DFT results

rev-vdW-DF2 run on Cl [Cmce] finished: magnetic moment = 0.00 μB/atom
r²SCAN run on Sc2SbS [Pnma], (210) surface finished: work function = 3.55 eV
r2SCAN+rVV10 run on cubic AcHg2In [Fm-3m] finished: formation energy = -0.55 eV/atom
r²SCAN run on BiCuOSe [P4/nmm] finished: magnetic moment = 0.00 μB/atom
r²SCAN run on orthorhombic Er2GeSi2 [Immm] finished: volume = 20.0 Å³/atom
Boltzmann equation in r2SCAN run on orthorhombic Cd2AsI [Pna21] finished: mean width of the phonons, as a share of their frequency, at 300 K by the Boltzmann equation in r2SCAN = 9.34 %
HSE06 run on rhombohedral Mg2InSbO6 [R3] finished: lattice thermal conductivity in its best direction at 300 K by the Boltzmann equation in HSE06 = 11.29 W/(m K)
HSE06 run on NaInSi2O6 [C2/c] finished: volume = 11.7 Å³/atom [measured: volume = 11.59 Å³/atom (diffraction)]